Simulation summary

Formula	Space group	System	experiment	Functional	Remark	Calculated smallest direct gap [eV]
InBi	-	(110) thin film, approximately 10 Å thick	-	PBE	-	0.168
wurtzite AlP (11-20)	#186	t_film = 17.4 Å	bulk AlP (zincblende, F-43m): smallest direct gap = 3.62 eV (298 K)	HSE06@PBE	-	2.561
w-BN (11-20)	-	t_film = 3.8 Å	BN (hexagonal (layered), P63/mmc): smallest direct gap = 6.42 eV (film, 300 K, photocurrent excitation spectroscopy)	PBEsol	-	2.660
Au2SO4	Fddd	-	-	HSE06	-	2.588
Ga2AlP3 (1 0 0)	#44	t_film = 11.7 Å	-	PBE	-	1.504
PbZnS2 (0 1 0)	#8	t_film = 3.8 Å	-	RPBE	doubtful: the cells may differ in a second way, such as a distortion that only some of them made, so their differences needn't come from the stated change	2.628
CdScInO4 (11-20)	#160	t_film = 3.5 Å	-	PBE	-	1.879
LiBaBi (10-10)	#189	t_film = 7.3 Å	-	revTPSS	-	0.486
In2Al2PAs3	#8	-	-	HSE06@PBE	-	1.608
MgCdZn2S4	Cm	(010) surface, 5.9 Å film	-	HSE06	-	3.656
ordered Ge0.5Si0.5O2 (0 1 0)	#14	t_film = 4.3 Å	-	HSE06@PBE	-	4.983
GaB2N3 (1 0 0)	#44	t_film = 5.4 Å	-	HSE06@PBE	-	3.984
ordered Mg0.5Cd0.5S (11-20)	#156	t_film = 6.1 Å	-	HSE06@PBE	-	3.524
2H-WSSe	P63mc	sheet, 1 layer	WSSe (alloy, P63/mmc): optical gap = 1.77 eV (1 layer, micro-photoluminescence peak)	PBE	-	1.764
vacancy-ordered double perovskite Rb2TeCl6	#225	-	-	HSE06@PBE	-	3.648
HfGeO4 (1 0 0)	#119	t_film = 3.8 Å	-	PBEsol	-	3.421